DFT results

formula, symmetry, method, volume [Å³ per atom], experiment
orthorhombic zinc orthosilicate, Imma, r2SCAN, 12.0, Zn2SiO4 (R-3): volume = 12.52 Å³/atom (diffraction)
Ba2Zn11Mn2As2Te6Se6, P-4m2, r²SCAN+rVV10, 25.4, -